Cr2HfVN4 (R3m), (11-20) surface, 6.0 Å film | r2SCAN meta-GGA (remark: doubtful) | magnetic moment per atom: 0.7 μB/atom
monoclinic MnPd$_4$Pt (C2/m) | HSE06 hybrid DFT (remark: not the ground state) | magnetic moment per atom: 1.0 μB/atom
triclinic MnFeAu$_4$Ag$_{12}$ (P$\bar{1}$) | r2SCAN meta-GGA | magnetic moment per atom: 0.4 μB/atom
Fe2CoGe (F-43m), (110) surface, 4.0 Å film | r2SCAN meta-GGA | magnetic moment per atom: 1.9 μB/atom
(11$\bar{2}$0) rhombohedral BaReF$_6$ surface (R$\bar{3}$m), slab thickness = 3.7 Å | HISS | magnetic moment per atom: 0.4 μB/atom
Hf4ZrCo5 (P4/mmm), (110) surface, 8.8 Å film | r2SCAN meta-GGA (remark: doubtful) | magnetic moment per atom: 0.3 μB/atom
BaFeTeO6 (P312), (11-20) surface, 5.1 Å film | r2SCAN+rVV10 | magnetic moment per atom: 0.4 μB/atom
tetragonal CsRbFeH$_4$ (I$\bar{4}$m2) | PBEsol+SOC | magnetic moment per atom: 0.3 μB/atom
TaCrGaC (P-3m1), (11-20) surface, 4.5 Å film | r2SCAN+rVV10 (remark: doubtful: the cell's symmetry or starting geometry may have kept it from a lower structure) | magnetic moment per atom: 0.2 μB/atom
hexagonal EuCdPb (P6$_3$mc) | HSEsol | magnetic moment per atom: 2.3 μB/atom
orthorhombic Co$_3$PdNi (Cmcm) | DFT-LDA | magnetic moment per atom: 1.2 μB/atom
cubic Ba$_2$UMnO$_6$ (Fm$\bar{3}$m) | r2SCANh | magnetic moment per atom: 0.5 μB/atom
(1 1 0) tetragonal Fe$_8$Ga surface (I4/mmm), slab thickness = 11.9 Å | DFT (PBEsol) | magnetic moment per atom: 1.9 μB/atom
orthorhombic PtCoNi$_6$ (Pmm2) | r2SCAN meta-GGA | magnetic moment per atom: 0.8 μB/atom
orthorhombic CuGeO$_3$ (Pmma) | PBEsol+SOC | magnetic moment per atom: 0.2 μB/atom
(1 0 0) monoclinic Cu$_2$Ge$_3$O$_8$ surface (C2/m), slab thickness = 4.8 Å | DFT (PBEsol) (remark: not the ground state) | magnetic moment per atom: 0.2 μB/atom
(1 0 0) tetragonal MnCu$_4$S$_5$ surface (I$\bar{4}$), slab thickness = 16.2 Å | BEEF-vdW | magnetic moment per atom: 0.1 μB/atom
monoclinic CoMnS$_3$ (P2$_1$/m) | DFT-LDA | magnetic moment per atom: 0.4 μB/atom
Cr2Al3 (P4132), (001) surface, 8.1 Å film | DFT (PBEsol) (remark: doubtful: the cells may be in different spin or electronic states, so their differences needn't come from the stated change) | magnetic moment per atom: 0.1 μB/atom
tetragonal MnCo$_3$Ga$_4$ (P4/mmm) | DFT (PBEsol) | magnetic moment per atom: 0.3 μB/atom
CaScTaIr$_2$, thin film exposing the (100) face, approximately 9 Å thick, with Cu on the outermost Ir sites | r2SCAN meta-GGA | magnetic moment per atom: 0.2 μB/atom
RuCo2Cu (I-4m2), (100) surface, 7.0 Å film | rev-vdW-DF2 | magnetic moment per atom: 1.2 μB/atom
(1 0 0) orthorhombic Fe$_2$PdAl$_2$B$_2$ surface (Cmmm), slab thickness = 5.8 Å | r2SCAN meta-GGA | magnetic moment per atom: 0.6 μB/atom
(10$\bar{1}$0) trigonal CoCuSn$_2$ surface (P$\bar{3}$m1), slab thickness = 3.4 Å | DFT-LDA | magnetic moment per atom: 0.2 μB/atom
BiMnO3 (Pnma) | r2SCAN meta-GGA | magnetic moment per atom: 0.8 μB/atom; vs measured: BiMnO3 (monoclinic distorted perovskite, C2/c): saturation moment per atom 0.784 μB (magnetization)
tetragonal LaCoSb$_2$ (P4/nmm) | HSE03 | magnetic moment per atom: 0.5 μB/atom
tetragonal RuPtCoAl$_3$ (P4mm) | DFT (PBEsol) | magnetic moment per atom: 0.0 μB/atom
(1 1 0) cubic MnCoPtGa surface (F$\bar{4}$3m), slab thickness = 4.2 Å | HSE06 hybrid DFT | magnetic moment per atom: 1.5 μB/atom
EuAgSeF, thin film exposing the (101) face, approximately 11 Å thick, with S on the outermost Se sites | r2SCAN meta-GGA | magnetic moment per atom: 1.7 μB/atom
(1 1 0) orthorhombic TiVO$_4$ surface (Pmma), slab thickness = 6.6 Å | HSE06 hybrid DFT | magnetic moment per atom: 0.2 μB/atom
Co3PtNi2 (C2/m), (100) surface, 11.4 Å film | r2SCAN meta-GGA | magnetic moment per atom: 1.3 μB/atom
triclinic Ni$_6$AgCu (P$\bar{1}$) | r2SCAN meta-GGA | magnetic moment per atom: 0.5 μB/atom